Calculated properties

[r2SCAN meta-GGA] Na4RhO4 [I4/m]: energy of formation = -1.37 eV/atom
[derived from the RPA on formation and cohesion (on r2SCAN's orbitals)] SrCoF6 [R-3m]: formation energy per F atom by the RPA = -3.48 eV
[r2SCAN meta-GGA] Ta2Mg2O7 [P2_1/c]: net moment = 0.00 μB/atom
[r2SCAN meta-GGA] AlNi2Th [Pmma]: shear modulus = 39 GPa, Young's modulus = 104 GPa
[r2SCAN meta-GGA] MnCoGe [P63mc]: density = 8.03 g/cm³, energy above competing phases = 67 meV/atom, cohesive energy = 4.11 eV/atom, states at Fermi level = 0.34 per eV per atom
[HSE06 hybrid DFT] carbon (C) [Fd-3m]: calculated band gap = 5.30 eV; vs observed: band gap 5.6 eV (diamond, 300 K)
[r2SCAN meta-GGA] Rh3Ru2FeSc2B2 [Pbam], (011) facet: surface energy = 2.59 J/m2
[HSE06 hybrid DFT] Sr7Hf(BO3)6 [R-3]: calculated band gap = 6.13 eV
[derived from the RPA on a second structure type (on r2SCAN's orbitals)] half-Heusler PtMgSb: absolute RPA energy difference from the PbFCl-type form = 194 meV per atom
[HSE06 hybrid DFT] Sr2P2S6 [P21/c]: volume = 24.4 Å³/atom
[G0W0 with spin-orbit coupling] As2Se2S [C2/m]: calculated band gap = 0.98 eV; vs observed: As2Se2S (amorphous): optical gap 1.62 eV (298 K, photon energy where absorption coefficient is about 8 cm-1, optical transmission)
[r2SCAN+rVV10] ordered Cd0.5Zn0.5Se [P-4m2], (112) facet: ionization energy = 5.96 eV
[r2SCAN meta-GGA] Pd7Mn3 [C2/m]: net moment = 0.00 μB/atom
[the RPA on a reaction (on r2SCAN's orbitals)] YIrGe [Pnma]: energy to give off solid Y by the RPA = 1.56 eV per Y atom
[r2SCAN meta-GGA] TiZrC [C2/m], (101) facet: work function = 3.66 eV
[r2SCAN meta-GGA] Sc2O3 [R-3c]: energy of formation = -3.82 eV/atom; vs observed: Sc2O3 (Ia-3): formation enthalpy -1908 kJ/mol (298 K, Kubaschewski thermochemical tables)
[r2SCAN meta-GGA] Ag2BaSiS4 [I-42m], (001) facet (remark: may be polar): surface energy = 0.75 J/m2
[HSE06 fit to orders, Monte Carlo] alpha-VSr2O4 [I4/mmm], transition: Néel: Néel temperature by the fit to orders in HSE06 = 73 K; vs observed: Néel temperature 8 K (K2NiF4 type, powder, muon spin rotation)
[r2SCAN meta-GGA] dicobalt germanide (Co2Ge) [P-3m1]: volume = 11.5 Å³/atom
[HSE06 hybrid DFT] hexagonal InGaO3 [P63/mmc]: calculated least direct gap = 3.54 eV, density = 6.73 g/cm³, energy above competing phases = 10 meV/atom; vs observed: InGaO3 (β-Ga2O3 type, C2/m): band gap 3.3 eV (approximate)
[r2SCAN meta-GGA] InTi4N3 [P63/mmc]: bulk modulus = 203 GPa
[r2SCAN meta-GGA] Ga2Co5Fe [I4/mmm], (001) facet: work function = 4.50 eV
[r2SCAN meta-GGA] CoY4Te [R3m]: density = 5.54 g/cm³, energy above competing phases = 83 meV/atom, cohesive energy = 4.41 eV/atom, states at Fermi level = 0.57 per eV per atom
[r2SCANh] MgCaTe2 [R-3m]: net moment = 0.00 μB/atom